DFT results

| crystal | space group | system | method | result |
|---|---|---|---|---|
| LaSc4As5 | I4/m | - | r2SCAN meta-GGA | shear modulus 52.1 GPa; elastic modulus 130 GPa |
| Ca6Cd2As2S5 | Cmmm | - | r2SCAN meta-GGA | bulk elastic modulus 50 GPa |
| BiFe(BO3)2 | R-3, No. 148 | - | HSE06 hybrid DFT | net spin moment 0.00 μ_B/atom |
| PtTl | P6/mmm, No. 191 | - | r²SCAN+rVV10 | bulk elastic modulus 122 GPa |
| Li3Ti3Ta5Ir8Si8 | Amm2, No. 38 | - | r2SCAN meta-GGA | bulk elastic modulus 208 GPa |
| TlBeAlO4 | Pnma, No. 62 | - | HSE06 hybrid DFT | calculated electronic band gap 2.84 eV |
| Cs2Sn2O3(10-17) slab | R-3m, No. 166 | - | r2SCAN meta-GGA | surface energy per unit area 0.36 J/m2 |
| Ca4Al2Sb2Se3 | C2/m, No. 12 | - | r2SCAN meta-GGA | crystal density 3.86 g/cm³; formation energy ΔEcp relative to the most competing phases 97 meV atom⁻¹; cohesive energy Ec 4.00 eV/atom |
| Ba8Zr3Ta4O24 | P-3m1, No. 164 | - | HSE06 hybrid DFT | calculated smallest direct gap 4.59 eV |
| Ra4TiO6 | I4/mmm, No. 139 | - | r²SCANh | net spin moment 0.00 μ_B/atom |
| LiYGeS3 | P21/m, No. 11 | - | r²SCAN+rVV10 | net spin moment 0.00 μ_B/atom |
| SrZnAsH | P4/nmm, No. 129 | - | r2SCAN meta-GGA | crystal density 5.03 g/cm³; formation energy ΔEcp relative to the most competing phases 64 meV atom⁻¹; cohesive energy Ec 2.90 eV/atom |
| Na2La2Mn2AlO10 | I4/mmm, No. 139 | - | r2SCAN meta-GGA | crystal density 5.39 g/cm³; cohesive energy Ec 5.51 eV/atom; DOS(EF) 0.315 per eV per atom |
| CsBaMgF5 | P4/nmm, No. 129 | - | HSE06 hybrid DFT | calculated smallest direct gap 7.95 eV |
| Ni3Ga2Si4 | Immm, No. 71 | - | r2SCAN meta-GGA | shear modulus 68 GPa; elastic modulus 179 GPa |
| Cs2KLuH6 | Fm-3m, No. 225 | - | PBEsol ΔSCF, scaled to measurement | estimated lowest 4f→5d absorption energy of Ce³⁺ 2.28 eV |
| PdSn2(100) slab | Fm-3m, No. 225 | - | r2SCAN meta-GGA | surface energy per unit area 0.73 J/m2 |
| Sc2Ru3RhAl4 | Amm2 | - | r2SCAN meta-GGA | crystal density 6.74 g/cm³; formation energy ΔEcp relative to the most competing phases 6 meV atom⁻¹; cohesive energy Ec 5.49 eV/atom; DOS(EF) 0.36 per eV per atom |
| Nb6Ni16Ge3As4(0001) slab | R-3m, No. 166 | spin-restricted | r2SCAN meta-GGA | surface energy per unit area 1.87 J/m2 |
| Rb3CrSe4 | Pnma, No. 62 | - | HSE06 hybrid DFT | calculated electronic band gap 0.78 eV |
| SrIn2Se4 | Pnma, No. 62 | - | HSE06 hybrid DFT | calculated electronic band gap 1.31 eV |
| Sr2La5O3N4 | I4/mmm, No. 139 | - | r²SCAN+rVV10 | E_f -2.24 eV/atom |
| KCo4Al2As2 | P4/mmm, No. 123 | - | r2SCAN meta-GGA | weighted surface energy of the Wulff shape 0.80 J/m2; area fraction of the dominant facet family in the Wulff shape 54 %; equilibrium crystal shape (ECS) flatness 2.75; crystal elongation from the Wulff construction 1; E_f of a 5 nm nanoparticle -0.207 eV/atom |
| BiAs | R3c | - | r²SCAN+rVV10 | barrier height for layer gliding 11.16 meV/Å²; sliding barrier ΔE_slide (larger value if there are two inequivalent gaps) 11.16 meV/Å² |